DFT results

Task: estimate the PET-MAD-S 1.6 (machine-learned potential) result for Li2O [Fm-3m] (+1% biaxial strain in the (111) plane).
Answer: energy relative to the unstrained cell 1.027 meV/atom and mean in-plane stress, positive in tension 2.073 GPa

Task: estimate the PBEsol result for Sr2MnO4 [I4/mmm] (+2% uniaxial strain along [110]).
Answer: computed band gap 0.5 eV

Task: estimate the GW (G₀W₀@PBE) result for ordered Mg0.5Zn0.5O [P-4m2] (under biaxial strain of +2.4% in the (001) plane, other dimensions fixed).
Answer: computed smallest direct gap 3.347 eV
In experiments on Mg0.5Zn0.5O (alloy, P63mc), the band gap is 4.5 eV (film).

Q: What does PBEsol give for Ta3VO10 [Pm] (remark: doubtful)?
A: The shortest distance from Ta to its first shell of neighbours is 1.847 Å.

Q: What does SevenNet-0 (machine-learned potential) give for ordered YRe2Si0.5Ge0.5C [Amm2] (under biaxial strain of +2.4% in the (001) plane, other dimensions fixed)?
A: The energy relative to the unstrained cell is 20.87 meV/atom and the mean in-plane stress, positive in tension is 8.329 GPa.

Task: estimate the rev-vdW-DF2 result for Ge2BiSbTe5 [R3m].
Answer: lattice constant a 4.263 Å, lattice constant c 53.63 Å, density 6.575 g/cm³, mean distance to the nearest neighbour 2.974 Å, shortest distance from Te to its first shell of neighbours 2.841 Å and longest distance from Te to its first shell of neighbours 3.246 Å

Task: estimate the LDA result for Ga2InN3 [C2/m].
Answer: volume 10 Å³ per atom

Task: estimate the r2SCAN result for Cd4ZnHgTe6 [Pm].
Answer: hole mass (harmonic mean over directions) 0.173 m_e

Task: estimate the revPBE result for rubidium tetrachloroplatinate(II) [P4/mmm].
Answer: formation energy -1.3 eV per atom

Task: estimate the PW91 result for a two-dimensional (2D) nanosheet of gallium monosulfide (remark: doubtful).
Answer: hole mass (harmonic mean over directions) 3.123 m_e

Task: estimate the PBE result for TaVCN [R3m].
Answer: density of states within about 0.2 eV of the Fermi level 0.419 states/eV per atom and mean Fermi velocity 4.679 10⁵ m/s

Task: estimate the revPBE result for indium(III) antimonide.
Answer: volume 37 Å³ per atom
In experiments on it, the volume is 34.12 Å³/atom (diffraction).

Q: What does HSE06@PBE give for zinc(II) selenide?
A: The computed band gap is 2.3 eV.
Experimentally, it has a band gap of 2.8 eV (cubic).

Q: What does AM05 give for LaYAl2O6 [I-42m] (remark: doubtful: it includes the strain energy of another functional's geometry)?
A: The formation energy is -3.4 eV per atom.

Q: What does MACE-MPA-0 (machine-learned potential) give for A15 Mo3Ga (under biaxial strain of +2.25% in the (001) plane, other dimensions fixed)?
A: The energy relative to the unstrained cell is 28.38 meV/atom and the mean in-plane stress, positive in tension is 12.13 GPa.

Q: What does PBEsol give for LaYRu4Sb4 [C2/m] (remark: doubtful: it includes the strain energy of another functional's geometry)?
A: The formation energy is -0.4 eV per atom.